BiSe2 [C2/m, no. 12] by r2SCAN+rVV10 -> theoretical Eg^dir 0.99 eV
Al4Ge3Os8Si6 [Cc, no. 9] by HSE06 hybrid DFT -> theoretical Eg^dir 1.26 eV
La4O5Te [P-3m1, no. 164] by r2SCAN meta-GGA -> theoretical Eg^dir 1.47 eV
F3LiOTi [P2_1, no. 4] by r2SCANh -> theoretical Eg^dir 4.29 eV, ρ_calc 3.32 g/cm^3, formation energy with respect to competing phases 9 meV per atom
GaO6Rh3 [Pc, no. 7] by HSE06 hybrid DFT -> theoretical Eg^dir 2.78 eV
ordered Mg0.2Zn0.8O [Cmc2_1, no. 36] by HSE06 hybrid DFT -> theoretical Eg^dir 3.01 eV [measured: Mg0.2Zn0.8O (alloy, Fm-3m): smallest direct gap = 4.73 eV (film, abstract says band gap)]
BiLiPaTc [F-43m, no. 216] by HSE06 hybrid DFT -> theoretical Eg^dir 0.79 eV, ρ_calc 11.88 g/cm^3, formation energy with respect to competing phases 254 meV per atom
Al6O16Sr4W [I-4, no. 82] by HSE06 hybrid DFT -> theoretical Eg^dir 5.22 eV
Be2Li4P2S [P-3m1, no. 164] by HSE06+D3 -> theoretical Eg^dir 3.50 eV, ρ_calc 2.00 g/cm^3, formation energy with respect to competing phases 50 meV per atom
Al2P2S2Si13 [P-4m2, no. 115] by HSE06+D3 -> theoretical Eg^dir 0.64 eV, ρ_calc 2.39 g/cm^3
AgB2CuSe4 [P222_1, no. 17] by HSE06 hybrid DFT -> theoretical Eg^dir 2.47 eV
B21N5O24 [R32, no. 155] by HSE06 hybrid DFT -> theoretical Eg^dir 6.35 eV, ρ_calc 1.24 g/cm^3, formation energy with respect to competing phases 30 meV per atom
AgSi2BP4 [I-42m] by r2SCAN meta-GGA -> theoretical Eg^dir 1.19 eV, theoretical band gap in the presence of spin-orbit coupling 0.98 eV
Lu2MoO6 [P2/c, no. 13] by HSE06 hybrid DFT -> theoretical Eg^dir 3.74 eV
(NO)(AsF6) [P1] by HSE06 hybrid DFT -> theoretical Eg^dir 5.19 eV
ClOTm [R-3m, no. 166] by HSE06 hybrid DFT (remark: 4f levels left out) -> theoretical Eg^dir 6.47 eV
Cu3Ga3Ge4Hg2Te16 [P2, no. 3] by HSE06 hybrid DFT -> theoretical Eg^dir 0.73 eV, ρ_calc 6.04 g/cm^3, formation energy with respect to competing phases 14 meV per atom
AuGaO2 [P6_3/mmc, no. 194] by HSE06 hybrid DFT -> theoretical Eg^dir 2.64 eV, theoretical band gap in the presence of spin-orbit coupling 1.00 eV
Sc2Ti2O7 [C2/m] by HSE06 hybrid DFT -> theoretical Eg^dir 4.49 eV, ρ_calc 3.75 g/cm^3
WSiO4 [Cc] by r2SCAN+U -> theoretical Eg^dir 3.10 eV, theoretical band gap in the presence of spin-orbit coupling 2.70 eV
AlGaRb2Sn4 [P2_1, no. 4] by HSE06 hybrid DFT -> theoretical Eg^dir 1.08 eV
alpha-Bi2O2(SeO3) [Aem2] by HSE06 hybrid DFT -> theoretical Eg^dir 4.06 eV, theoretical band gap in the presence of spin-orbit coupling 3.70 eV
GeHfS4 [C2/m, no. 12] by HSE06 hybrid DFT -> theoretical Eg^dir 2.26 eV
La2O6Sr [C2/m, no. 12] by HSE06 hybrid DFT -> theoretical Eg^dir 5.16 eV
Cs2Nd3Te6Tl [C2/m, no. 12] by HSE06 hybrid DFT (remark: 4f levels left out) -> theoretical Eg^dir 2.35 eV
B16Cs2F24N16Si3Sn5 [P1, no. 1] by HSE06 hybrid DFT -> theoretical Eg^dir 5.36 eV, theoretical band gap in the presence of spin-orbit coupling 5.25 eV, ρ_calc 2.78 g/cm^3, formation energy with respect to competing phases 21 meV per atom
GeO2 [Pa-3, no. 205] by HSE06 hybrid DFT -> theoretical Eg^dir 3.06 eV [measured: GeO2 (rutile, P42/mnm): band gap = 4.68 eV (10 K, optical absorption)]
As4HgMgSn2 [I-4, no. 82] by HSE06 hybrid DFT -> theoretical Eg^dir 0.46 eV, theoretical band gap in the presence of spin-orbit coupling 0.34 eV
Ba2O12Rb3ReSiW [P-1, no. 2] by r2SCAN0 -> theoretical Eg^dir 3.81 eV, ρ_calc 4.57 g/cm^3, formation energy with respect to competing phases 79 meV per atom
AlNOZn [I2_12_12_1, no. 24] by r2SCANh -> theoretical Eg^dir 3.42 eV, ρ_calc 4.62 g/cm^3, formation energy with respect to competing phases 15 meV per atom
CaLa(O2)2F [Cmcm] by HSE06 hybrid DFT -> theoretical Eg^dir 5.13 eV
Cr2O4Sr [Pnma, no. 62] by HSE06 hybrid DFT -> theoretical Eg^dir 4.51 eV, ρ_calc 5.59 g/cm^3, formation energy with respect to competing phases 65 meV per atom